DFT results

Task: estimate the r2SCAN result for rhombohedral Al4C3.
Answer: lattice thermal conductivity in its best direction at 300 K by the Boltzmann equation in r2SCAN 28.53 W/(m K)

Task: estimate the r2SCANh result for A-site-ordered perovskite Cr4Cu3LaO12.
Answer: largest atomic moment 2.28 μB, magnetisation 0.00 T and lead of parallel spins over the best other order -83 meV per magnetic atom
When it is measured, the ordered moment is 1.6 μB (for Cr, 5 K, neutron powder diffraction).

Q: What does DD-RSH-CAM with spin-orbit coupling give for Mg2GeO4 (C2/m, #12)?
A: The calculated band gap is 6.59 eV.
Measurements on Mg2GeO4 (spinel, Fd-3m) find an optical gap of 5.1 eV (film, spectroscopic ellipsometry).

Task: estimate the r2SCAN result for the (001) surface of Co2CaP2 (I4/mmm, #139).
Answer: work function 1.71 eV

Task: estimate the r2SCAN, with independent particles result for AlFe8Nb3 (P3m1, #156).
Answer: film's extinction coefficient k at 365 nm 3.28 and film's refractive index n at 365 nm 2.85

Task: estimate the r2SCAN result for Ta2Cr2O11 (R-3m, #166) (remark: without LO-TO splitting).
Answer: top optical phonon 1087 cm⁻¹

Task: estimate the AMSET without the carriers' screening of phonons (r2SCAN's bands fitted to HSE06's, with spin-orbit coupling) result for kesterite SnBeCu2S4 (temperature: 600, bands: hse06, carriers: holes, doping: 19).
Answer: Seebeck coefficient with 10¹⁹ holes per cm³ at 600 K by AMSET 504 μV/K, peak power factor with holes at 600 K by AMSET 27.7 μW/(cm K²), peak power factor with holes at 600 K by AMSET along the best axis 30.4 μW/(cm K²), ratio of the best axis's peak power factor with holes at 600 K by AMSET to the worst axis's at that doping 1.2 and peak figure of merit with holes at 600 K for an assumed lattice 0.99

Q: What does r2SCAN, from the optical spectrum give for Cu3V4O12 (Im-3)?
A: The plasma energy of the free electrons is 1.92 eV.

Q: What does r2SCAN+rVV10 give for the (10-10) surface of PtTh2As2 (P6_3/mmc, #194)?
A: The work function is 3.69 eV.

Q: What does r2SCAN give for FeMoTa6 (I4/mmm, #139)?
A: The volume is 16.8 Å³ per atom.

Task: estimate the DD-RSH-CAM with spin-orbit coupling result for LuAlO3 (Pnma).
Answer: calculated excess of the least direct gap over the band gap by DD-RSH-CAM 0.00 eV

Q: What does r2SCAN give for AlIn3N4 (Cm, #8)?
A: The largest coupling of a longitudinal thickness vibration is 3.5 %, the largest longitudinal piezoelectric strain coefficient is 6.0 pC/N, the largest longitudinal piezoelectric stress coefficient is 1.05 C/m², the largest transverse coefficient e31,f of a clamped film is 0.93 C/m², the largest longitudinal piezoelectric voltage coefficient is 50.8 mV m/N and the largest harvesting figure e31,f²/ε is 7.7 GPa.